According to r2SCAN meta-GGA, Al3LuO6 in R3 has a V/N of 9.5 A^3/atom. At the rigid-ion Morse (force field) level, thortveitite-type Sc2Si2O7 (-1% (001) biaxial strain) shows a V/N of 11.5 A^3/atom. Measurements on unstrained Sc2Si2O7 (C2/m) find a volume of 11.47 Å³/atom (diffraction). According to GFN1-xTB (tight binding), SnSi5C6 in P3m1 (-1.6% (0001) biaxial strain) has a V/N of 11.3 A^3/atom. According to r2SCAN meta-GGA, MoTi3Si2C6 in C2 (+2% (001) biaxial strain) has a V/N of 12.3 A^3/atom.